Within rVV10, BiSbTe₃ in R3m is found to have an energy of formation of -0.2 eV/atom. Pt₂Zr₂O in P4/mmm was studied in DFT-LDA, where its energy of formation equals -1.4 eV/atom. Within MACE-MPA-0 (machine-learned potential), ScBiO₄ in Cmmm is found to have an energy of formation of -2.1 eV/atom. Within GGA-PBEsol, MgInSnP in P4mm is found to have an energy of formation of -0.1 eV/atom. Within PBEsol+D3(BJ), wurtzite ZnS in P6₃mc (starting from the wurtzite structure) is found to have an energy of formation of -0.9 eV/atom. Measurements on ZnS (phase not stated) find a formation enthalpy of -205.98 kJ/mol, or -1.0674 eV/atom (298.15 K). Ca₄AgTiN₂ in Amm2 was studied in r²SCAN, where its energy of formation equals -0.5 eV/atom. Sc₄Si₅Ge₃ in Cm was studied in r²SCAN, where its energy of formation equals -0.5 eV/atom. Within GGA-PBEsol, Ni₂Cu₄SnSb₇ in Pm is found to have an energy of formation of 0.0 eV/atom. Ti₅VRhNi in Pmm2 was studied in HSE, where its energy of formation equals -0.3 eV/atom. Mg4La4Al3CdIn4 in P-43m was studied in HSE, where its energy of formation equals -0.3 eV/atom. Within DFT-LDA, AlB3N4 in Cm (remark: doubtful: it includes the strain energy of another functional's geometry) is found to have an energy of formation of -1.3 eV/atom. MgZnS₂ in Cc was studied in r²SCAN, where its energy of formation equals -1.3 eV/atom. ZrTaSnS₆ in Cm was studied in r²SCAN (remark: doubtful: it includes the strain energy of another functional's geometry), where its energy of formation equals -1.1 eV/atom. Within rev-vdW-DF2, GeSn3 in Pmmn (remark: doubtful: it includes the strain energy of another functional's geometry) is found to have an energy of formation of 0.0 eV/atom. Within GGA-PBEsol, CdIn₂GeSb₄ in I4̄2m is found to have an energy of formation of 0.0 eV/atom. Within MACE-MPA-0 (machine-learned potential), Sn₂ZrSe₅Te in P3m1 (remark: doubtful: it includes the strain energy of another functional's geometry) is found to have an energy of formation of -0.6 eV/atom. TiSi₂ in Cmmm was studied in GGA-PBEsol, where its energy of formation equals -0.5 eV/atom. As measured, TiSi2 (Fddd) has a formation enthalpy of -42.9 kcal/mol (298 K). Within PET-OMAD-S (machine-learned potential), BaIn₆Sn₂ in P4/mmm (remark: doubtful: it relaxed to a cell whose proportions differ from the given one's by over 8%) is found to have an energy of formation of -0.2 eV/atom. Within r²SCAN, CuIn₆Sb₂ in P6̄2c is found to have an energy of formation of 0.1 eV/atom. Within rev-vdW-DF2, VNb₂S₃Se₃ in P3m1 is found to have an energy of formation of -1.0 eV/atom. MgCdZnHgSe₄ in Pmm2 was studied in AM05, where its energy of formation equals -0.7 eV/atom. ZnSc2Se4 in R3m was studied in r²SCAN+D3(BJ), where its energy of formation equals -1.5 eV/atom. Within PET-OMat-S (machine-learned potential), Sr₂CN₂H₂ in P3̄m1 is found to have an energy of formation of -0.8 eV/atom. Within GGA-PBEsol, TbNi₄Au in F4̄3m is found to have an energy of formation of -0.4 eV/atom. Ca2OSe in P4/nmm was studied in r²SCAN, where its energy of formation equals -2.7 eV/atom. Within GGA-PBEsol, Cd₄BeSTe₄ in R3m is found to have an energy of formation of -0.4 eV/atom. Within SevenNet-l3i5 (machine-learned potential), Li₄IrO₄ in I4/m (remark: not the ground state) is found to have an energy of formation of -1.5 eV/atom. Within optB88-vdW, PbTiO₃ in R3̄c (remark: doubtful: it includes the strain energy of another functional's geometry) is found to have an energy of formation of -2.6 eV/atom. When PbTiO3 (P4mm) is measured, the formation enthalpy is -1191 kJ/mol (single crystal, 298 K, Knudsen effusion mass spectrometry with DSC heat capacities). YHfTi2N4 in P2/m was studied in PET-OMat-S (machine-learned potential), where its energy of formation equals -1.7 eV/atom. Within r²SCAN, TaFe₂Al in P4/mmm is found to have an energy of formation of -0.2 eV/atom. Within PET-OMat-S (machine-learned potential), CrNi₂AuN in P4/mmm (remark: not the ground state) is found to have an energy of formation of -0.1 eV/atom. CuGeBi2 in I-42d was studied in r²SCAN, where its energy of formation equals 0.3 eV/atom.